- NbCoNiSi2 (space group F222): SevenNet-0 (machine-learned potential) (remark: doubtful: it relaxed to a cell whose proportions differ from the given one's by over 8%) mean atomic volume 13.0 Å3/atom
- chalcopyrite As2CdGe: DFT (LDA) mean atomic volume 24.3 Å3/atom
- ordered Ge0.625Sn0.375 (space group P-4m2): DFT-PBEsol mean atomic volume 27.2 Å3/atom
- InAlN2 (space group R3m): PET-MAD-S 1.6 (machine-learned potential) mean atomic volume 12.9 Å3/atom
- B2 CuPd: SCAN mean atomic volume 13.2 Å3/atom [measured: volume = 13.34 Å³/atom (diffraction)]
- ordered AgZnAl0.5Ga0.5Te3 (space group P1), at 3 GPa: PET-MAD-S 1.6 (machine-learned potential) mean atomic volume 28.4 Å3/atom
- Zn3V2O8 (space group P-1), at 10 GPa: DFT-r2SCAN mean atomic volume 10.5 Å3/atom
- GeS2 (space group I-42d): DFT-PBEsol mean atomic volume 23.5 Å3/atom [measured: volume = 22.88 Å³/atom (diffraction)]
- CuGe (space group P6_3/mmc): PET-OMat-S (machine-learned potential) mean atomic volume 15.9 Å3/atom
- Ga2In (space group Fd-3m): r²SCAN+D3(BJ) mean atomic volume 20.5 Å3/atom
- HfNbS4 (space group P-6m2): DFT (LDA) mean atomic volume 19.2 Å3/atom
- Ca2HfSe4 (space group I4/mmm): DFT-r2SCAN mean atomic volume 28.0 Å3/atom
- Ga4N3P (space group R3m): PET-MAD-S 1.6 (machine-learned potential) mean atomic volume 13.3 Å3/atom
- CsPSSe2 (space group Immm): DFT-r2SCAN mean atomic volume 34.1 Å3/atom
- ordered Rb0.5Na0.25Li0.25Br (space group P4mm): DFT-PBEsol mean atomic volume 33.2 Å3/atom
- As2Hg (space group Fmmm): PET-OMat-S (machine-learned potential) mean atomic volume 26.8 Å3/atom
- CIn2Ni6 (space group Fm-3m): HSEsol mean atomic volume 11.4 Å3/atom
- Al4Ca2CuPd (space group Amm2): DFT-HSE06 mean atomic volume 19.6 Å3/atom
- ordered ZnS0.25Se0.75 (space group P-43m): PET-OMAD-S (machine-learned potential) mean atomic volume 21.5 Å3/atom
- Pd4Se (space group P-42_1c), +1.2% uniaxial strain along [001]: AM05 mean atomic volume 15.3 Å3/atom
- Br2La (space group R3m), +1.2% biaxial strain in the (0001) plane: r²SCAN+D4 mean atomic volume 34.7 Å3/atom [measured: unstrained Br2La (P63/mmc): volume = 33.71 Å³/atom (diffraction)]
- AuLaO2 (space group P6_3/mmc): DFT-r2SCAN mean atomic volume 19.4 Å3/atom
- RbLiSnCl6 (space group P312), at 1 GPa: PET-OMat-S (machine-learned potential) mean atomic volume 29.3 Å3/atom
- ZnTe (space group Pnma): bond-order (force field) mean atomic volume 32.6 Å3/atom [measured: ZnTe (F-43m): volume = 28.22 Å³/atom (diffraction)]
- K2Mg3SnP4 (space group C222): PET-OMat-S (machine-learned potential) mean atomic volume 26.5 Å3/atom
- ordered Hf0.5Zr0.25Ti0.25Se2 (space group C2/m): rVV10 mean atomic volume 25.1 Å3/atom
- Hf2N2Ta (space group R-3m): r²SCAN+rVV10 mean atomic volume 13.3 Å3/atom
- Ba4PPd (space group P2/m): DFT-HSE06 mean atomic volume 49.4 Å3/atom
- PtBiTe (space group Pmn21), +2.4% uniaxial strain along [001]: DFT-PBEsol mean atomic volume 26.0 Å3/atom
- marcasite-type As2Ru (space group Pnnm), +2% uniaxial strain along [001]: DFT (LDA) mean atomic volume 16.5 Å3/atom [measured: unstrained As2Ru (Pnnm): volume = 16.61 Å³/atom (diffraction)]
- Cu3IrMg4 (space group P4/mmm): PET-MAD-S 1.6 (machine-learned potential) mean atomic volume 14.9 Å3/atom
- Ba2CaNbO9SrTa (space group P3m1): DFT-r2SCAN mean atomic volume 15.3 Å3/atom